Calculated properties

r2SCAN run on Na2LiWO3Cl3 in R3 (remark: doubtful) finished: hole mass (harmonic mean over directions) = 1.202 m_e
r2SCAN run on NiAuPd3Ag in P-6m2 finished: net magnetic moment = 0.2 μB per atom
PBEsol run on VMn2Ge in P4/mmm, same cell size and shape as VMn2Si finished: density of states within about 0.2 eV of the Fermi level = 0.738 states/eV per atom, mean Fermi velocity = 2.419 10⁵ m/s, spin polarisation near the Fermi level = -61.24 %, largest spin moment on one atom = 0.586 μB
PBEsol run on BaNbP2 in R-3m finished: volume = 22 Å³ per atom
EAM (force field) run on FePt3Ni12 in P4/mmm finished: volume = 11 Å³ per atom
r2SCAN run on CsPbSb in P6_3mc finished: computed smallest direct gap = 0.731 eV
r2SCAN run on rhombohedral perovskite LaNiO3, ε_biax = +3% in the (0001) plane finished: lattice constant a = 5.588 Å, lattice constant c = 12.78 Å, density = 7.078 g/cm³, mean distance to the nearest neighbour = 2.063 Å, shortest distance from O to its first shell of neighbours = 1.957 Å, longest distance from O to its first shell of neighbours = 1.957 Å [measured: unstrained LaNiO3 (R-3c): a = 5.452, c = 13.157 Å (295 K, X-ray powder diffraction); unstrained LaNiO3 (rhombohedral, R-3c): density 7.219 g/cm³]
r2SCAN run on HfPdNiGa in F-43m finished: bulk modulus = 172 GPa
LDA run on C4H8N2OS in P2_1/c finished: computed smallest direct gap = 2.779 eV
LDA (VWN) run on scandium orthoaluminate in P6_3/mmc finished: mean electron effective mass = 0.74 electron masses
MACE-MPA-0 (machine-learned potential) run on CaAu5Ge2 in Immm finished: formation energy = -0.3 eV per atom
PBEsol run on LaCuP in P6_3/mmc, same cell size and shape as LaPdP finished: mean distance to the nearest neighbour = 2.673 Å, mean distance from the Cu site to its 3 nearest neighbours = 2.440 Å
r2SCAN run on Ta4AlSn in I422 finished: density of states within about 0.2 eV of the Fermi level = 0.649 states/eV per atom, shear modulus (Hill average) = 83.11 GPa, Young's modulus (Hill average) = 216.8 GPa, elastic constant C11 = 267.8 GPa, elastic constant C12 = 180.5 GPa, elastic constant C13 = 116.0 GPa
r2SCAN run on HgGa6Al in P4/mmm, at p = 10 GPa finished: volume = 16 Å³ per atom
PBEsol run on BaCa3Se4 in I4/mmm finished: volume = 28 Å³ per atom
PBEsol run on CaLuSeS in P4mm finished: lowest optical phonon at the zone centre (negative if imaginary) = 53.09 cm⁻¹
HSE06 run on In3BN2P2 in P3m1, ε_biax = -3.6% in the (0001) plane finished: computed band gap = 0.0 eV
HSE06 run on Cd4SSe2Te in Amm2, at 8 GPa finished: lattice constant a = 4.192 Å, lattice constant b = 8.388 Å, lattice constant c = 11.90 Å, density = 6.089 g/cm³, mean distance to the nearest neighbour = 2.528 Å, shortest distance from Se to its first shell of neighbours = 2.540 Å
HSE06 run on Pb3CdSe4 in I4/mmm, I4/mmm-ordered (remark: doubtful: it includes the strain energy of another functional's geometry) finished: formation energy = -0.6 eV per atom
HSE06 run on Ni12AlP3 in P4/mmm, ε_biax = -0.8% in the (100) plane finished: computed band gap = 0.0 eV
SevenNet-0 (machine-learned potential) run on ordered PbS0.2Se0.8 in Immm finished: formation energy = -0.6 eV per atom
AM05 run on LuNiSi2 in Cmcm finished: volume = 15 Å³ per atom
CHGNet 0.3.0 (machine-learned potential) run on IrRuZnGa in F-43m, -2% biaxial strain in the (110) plane finished: volume = 14 Å³ per atom
r2SCAN run on RbRaF6 in P-3 finished: density = 5.058 g/cm³, mean distance to the nearest neighbour = 2.264 Å, lattice constant a = 7.317 Å, lattice constant c = 9.037 Å